{"formula": "TlZnBO3", "sg": "P-1", "xc": "r2SCAN", "mean atomic volume [Å³/atom]": 16.0}
{"formula": "KCl", "sg": "Cmcm", "xc": "HSE06+D3", "mean atomic volume [Å³/atom]": 27.5, "experiment": "KCl (Fm-3m): volume 30.94 Å³/atom (diffraction)"}
{"formula": "yttrium orthoaluminate", "sg": "Pbcm, orthorhombic", "xc": "r2SCANh", "mean atomic volume [Å³/atom]": 10.1, "experiment": "YAlO3 (P63/mmc): volume 12.34 Å³/atom (diffraction)"}
{"formula": "c-boron arsenide", "xc": "r2SCAN", "mean atomic volume [Å³/atom]": 13.7, "experiment": "volume 13.63 Å³/atom (diffraction)"}
{"formula": "ZnPSe2S", "sg": "P-1, triclinic", "xc": "HSE06", "mean atomic volume [Å³/atom]": 26.7}
{"formula": "HfY4N5", "sg": "I4, tetragonal", "xc": "r2SCAN", "mean atomic volume [Å³/atom]": 13.9}
{"formula": "Mn7Y8TlO24", "sg": "P-1, triclinic", "xc": "r2SCAN+U", "mean atomic volume [Å³/atom]": 11.7}
{"formula": "Ba3YIn2O4", "sg": "P21/m", "xc": "PBEsol", "mean atomic volume [Å³/atom]": 22.2}
{"formula": "Ti3Pb2O8", "sg": "R-3m, rhombohedral", "xc": "r2SCAN", "mean atomic volume [Å³/atom]": 14.5}
{"formula": "Be12MgC5N2", "sg": "I-4m2, tetragonal", "xc": "r2SCAN+rVV10", "mean atomic volume [Å³/atom]": 7.2}
{"formula": "SnZrK2Te4", "sg": "P2/c, monoclinic", "xc": "r2SCAN+rVV10", "mean atomic volume [Å³/atom]": 34.0}
{"formula": "calcium titanate", "sg": "R-3, rhombohedral", "xc": "r2SCAN+U", "mean atomic volume [Å³/atom]": 12.1, "experiment": "CaTiO3 (Pnma): volume 11.18 Å³/atom (diffraction)"}
{"formula": "TiCa2O4", "sg": "Pbam, orthorhombic", "xc": "r2SCAN", "mean atomic volume [Å³/atom]": 12.1}
{"formula": "tin diselenide", "sg": "P42/nmc, tetragonal", "xc": "r2SCAN+rVV10", "mean atomic volume [Å³/atom]": 29.3, "experiment": "SnSe2 (P-3m1): volume 25.64 Å³/atom (diffraction)"}
{"formula": "LiPd2Ga", "sg": "P4/mmm", "xc": "r2SCAN", "mean atomic volume [Å³/atom]": 13.6}
{"formula": "Ga2O3", "sg": "Ia-3", "xc": "r2SCAN", "mean atomic volume [Å³/atom]": 9.9, "experiment": "Ga2O3 (C2/m): volume 10.44 Å³/atom (273 K, diffraction)"}